Simulation summary

cubic Ag2O (space group Pn-3m) by DFT (PBEsol) (remark: without LO-TO splitting) → top zone-centre optical mode 566 cm^-1 [experiment: highest zone-centre phonon = 540 cm⁻¹ (powder, 300 K, far-infrared absorption)]
Sn₃Sb₂ (space group Pn3̄m, cubic), +2% (001) biaxial strain by DFT (PBEsol) → theoretical density 5.659 g/cc, average nearest-neighbor distance 3.059 Å, minimum first-shell coordination distance d_min of Sb 3.059 Å, maximum first-shell bond length around antimony 3.059 Å, lattice strain perpendicular to the (001) planes -3.774 %